Cd4ZnSSe4 (R3m)
functional: Stillinger-Weber (force field)
Hill-averaged shear modulus GH: 32.18 GPa
polycrystalline Young's modulus (Hill): 81.39 GPa
elastic stiffness c11: 107.8 GPa
elastic stiffness c12: 37.35 GPa
elastic stiffness c13: 31.82 GPa
elastic stiffness c33: 101.8 GPa

Na₅MoNO₄ (Cmcm)
functional: HSE
computed largest gap near EF: 4.160 eV
computed occupied-unoccupied gap: 4.160 eV

ordered Ge₀.₉Si₀.₁ (I4̄), tin substitutional on silicon (SnSi), 1 in 4
functional: r2SCAN+D3(BJ)
remark: doubtful: it includes the strain energy of another functional's geometry
ΔE_sub: 0.25 eV

LaPd₅Ag₂ (C2/m), platinum substitutional on palladium (PtPd) (next to 4 Ag, 2 La and 6 Pd), 1 in 20
functional: GGA-PBEsol
electronic density of states near the Fermi level (within about 0.4 eV): 0.419 states/eV per atom

Nb₂VS₆ (P3̄1m)
functional: rVV10
average volume per atom: 19.4 Å^3/atom

Mg₄Zn₂S₄TeSe (Cm)
functional: PET-MAD-S 1.6+D3(BJ) (machine-learned potential)
vt (polycrystal): 2.523 km/s
θD from elastic constants: 295.1 K

Ta₂Pt₄Ni₃ (C2/m)
functional: HSE
electronic density of states near the Fermi level (within about 0.2 eV): 0.433 states/eV per atom

BaSr₂TeS₂ (Cc)
functional: HSE12s
polycrystalline P-wave velocity: 4.208 km/s
vt (polycrystal): 2.447 km/s
θD from elastic constants: 252.8 K

In₂Al₂BAs₂P₃ (Cm)
functional: HSE
ΔE_mix vs. Cm In₂Al₂BP₅ and Cm In₂Al₂BAs₅: -13.18 meV per atom

Rb₂NiCl₅ (I4mm), (100) surface plane, 10.5 Å film
functional: GGA-PBEsol
magnetization M: 0.12 μ_B/atom

GaAl₂C (P6₃/mmc), (101̄0) surface plane, 10.6 Å film
functional: DFT-LDA
work function: 4.26 eV

tetragonal spinel GeCu₂O₄, selenium substitutional on copper (SeCu), 1 in 8
functional: DFT-LDA
remark: not the ground state; doubtful: the run may have ended in a false, metastable or unconverged electronic or spin state
computed largest gap near EF: 1.169 eV
computed occupied-unoccupied gap: 0.000 eV

ordered Hf₀.₅Zr₀.₅SiSe₄ (I4̄)
functional: HSE
ρ_calc: 6.094 g/cm3
average nearest-neighbor distance: 2.378 Å
cell length a: 6.144 Å
lattice parameter c: 13.82 Å
average nearest-neighbor distance around Zr (CN = 8): 2.805 Å
average nearest-neighbor distance around Hf (CN = 8): 2.793 Å

cubic double perovskite Sr₂CrNbO₆
functional: HSE
remark: not the ground state
ρ_calc: 5.664 g/cm3
average nearest-neighbor distance: 2.129 Å
cell length a: 7.873 Å
average nearest-neighbor distance around Sr (CN = 12): 2.784 Å
lab value: a = 7.873 Å (powder, Rietveld refinement)

MoSi₇C₈ (I4̄m2), bismuth substitutional on silicon (BiSi) (site 2 of 2), 1 in 14
functional: r²SCAN
ΔE_sub: 5.66 eV

ZrI₂, sulfur substitutional on iodine (SI) (site 1 of 2) in a sheet, 1 in 24
functional: GGA-PBEsol
ΔE_sub: -0.48 eV

ordered Zr₀.₇₅Ti₀.₂₅Rh (P4/mmm)
functional: GGA-PBEsol
electronic density of states near the Fermi level (within about 0.2 eV): 1.088 states/eV per atom
Hill-averaged shear modulus GH: 26.21 GPa
polycrystalline Young's modulus (Hill): 75.05 GPa
elastic stiffness c11: 195.7 GPa
elastic stiffness c12: 166.2 GPa
elastic stiffness c13: 183.3 GPa

MnRh₃Ga₂ (P3̄m1), neutral manganese-on-rhodium antisite (MnRh) (next to 6 Ga and 2 Mn), 36-atom cell
functional: GGA-PBEsol
mean outward relaxation of the nearest neighbours around the defect: 0.044 Å
maximum atomic displacement in the host lattice: 0.058 Å

Ca8Y (I4/mmm), (001) surface, 10.9 Å film
functional: GGA-PBEsol
γ_surf: 0.55 J/m2

Ni₃Cu₄ (C2/m), (001) surface plane, 10.4 Å film
functional: GGA-PBEsol
magnetization M: 0.11 μ_B/atom

Sc₅Al₃ (I4/mmm)
functional: PET-OMat-S (machine-learned potential)
elastic stiffness c44: 62.52 GPa
isotropic Poisson ratio (VRH): 0.253
polycrystalline P-wave velocity: 6.138 km/s
vt (polycrystal): 3.530 km/s
θD from elastic constants: 425.2 K

Ca₂RuAgO₆ (R3), strontium substitutional on calcium (SrCa) (site 1 of 2), 1 in 14
functional: HSE
ΔE_sub: 0.28 eV

Mn₂CoB₂ (Cmmm), aluminum substitutional on cobalt (AlCo), 1 in 6
functional: optPBE-vdW
electronic density of states near the Fermi level (within about 0.4 eV): 0.758 states/eV per atom
spin polarization ratio near the Fermi energy: -13.44 %
total magnetic moment per cell: 30.79 μ_B
highest spin moment of any atom: 2.202 μ_B

InSbS₃ (C2/m), sheet, 1 layer
functional: DFT-LDA
EA: 4.76 eV

In2GaPSb2 (P3m1), (11-20) surface, 4.4 Å film
functional: GGA-PBEsol
ionization potential: 5.00 eV

Sc3As2 (Pnma)
functional: HISS
computed band gap: 0.00 eV

NiTiO₃ (R3c), nitrogen substitutional on oxygen (NO), 1 in 24
functional: r²SCAN
remark: not the ground state
total magnetic moment per cell: 15 μ_B
highest spin moment of any atom: 1.649 μ_B

Sr₂TeBr₂ (P3̄m1), (112̄0) surface plane, 7.1 Å film
functional: WC
ionization potential: 4.58 eV

NaPrS2 (R-3m), (11-20) surface, 6.1 Å film
functional: MACE-MPA-0 (machine-learned potential)
γ_surf: 0.84 J/m2

SrHSBr (P63mc), (11-20) surface, 9.3 Å film
functional: HSE12s
remark: doubtful: it includes the strain energy of another functional's geometry
γ_surf: 0.30 J/m2

Cr3Al (Pm-3n)
functional: SCAN
electronic density of states near the Fermi level (within about 0.4 eV): 0.637 states/eV per atom

ordered InSe₀.₇₅S₀.₂₅ (Pmm2)
functional: HSE06+D3(BJ)
computed largest gap near EF: 1.249 eV
computed occupied-unoccupied gap: 1.249 eV